[SevenNet-0 (machine-learned potential)] TiHfCO (P4/mmm): lowest optical phonon at the zone centre (negative if imaginary) = 106.6 cm⁻¹
[DFT (PBEsol)] rock-salt PbTe (remark: without LO-TO splitting): highest zone-center phonon frequency = 45 cm-1; vs experiment: highest zone-centre phonon = 31.69 cm⁻¹ (300 K, zone-centre TO phonon)
[DFT (PBEsol)] AsKSn (P63mc): volume = 31.0 Å³/atom; vs experiment: volume = 31.13 Å³/atom (diffraction)
[PET-OMAD-S (machine-learned potential)] Mo2O8PbSr (I-4): shear modulus (Hill average) = 28.22 GPa, Young's modulus (Hill average) = 74.53 GPa, highest zone-centre vibration of the computed cell = 859.8 cm⁻¹, energy of mixing from SrMoO4 and PbMoO4 in the I41/a structure = -0.641 meV/atom, Poisson's ratio (Hill average) = 0.321, longitudinal speed of sound in a polycrystal = 4.276 km/s
[DFT (PBE)] Mg2Si (Fm-3m), +1.5% uniaxial strain along [001]: theoretical smallest direct gap = 1.740 eV; vs experiment: unstrained Mg2Si (antifluorite, Fm-3m): smallest direct gap = 2.27 eV (E0 transition at k = 0, tentative assignment, electroreflectance)
[DFT (PBEsol)] beta-cristobalite O2Si (I-42d), -1% strain applied along the [001] axis: hole mass (harmonic mean over directions) = 3.123 m_e, energy relative to the unstrained cell = 0.416 meV/atom, uniaxial stress, positive in tension = -0.721 GPa
[DFT (PBEsol)] rock-salt CTi (Fm-3m): volume = 9.9 Å³/atom; vs experiment: volume = 10.13 Å³/atom (diffraction)
[GFN1-xTB (tight binding)] alpha-Sn, +1% strain applied along the [111] axis (remark: without LO-TO splitting): highest zone-center phonon frequency = 214 cm-1; vs experiment: Sn (diamond cubic (alpha-Sn), Fd-3m): highest zone-centre phonon = 198 cm⁻¹ (film, 300 K, Raman spectroscopy)
[GFN1-xTB (tight binding)] ZB InP: volume = 26.7 Å³/atom; vs experiment: volume = 25.41 Å³/atom (diffraction)
[r2SCAN meta-GGA] AuCu3-type Ga3Sc, -2.25% biaxial (111) strain at constant perpendicular cell length (remark: without LO-TO splitting): highest zone-center phonon frequency = 282 cm-1
[DFT-LDA] anatase O2Ti (I41/amd) (remark: without LO-TO splitting): highest zone-center phonon frequency = 650 cm-1; vs experiment: highest zone-centre phonon = 639 cm⁻¹ (anatase, powder, Raman)
[DFT (PBE)] SrZn2As2 (P-3m1), on the lattice of SrZn2Sb2: bulk modulus = 20 GPa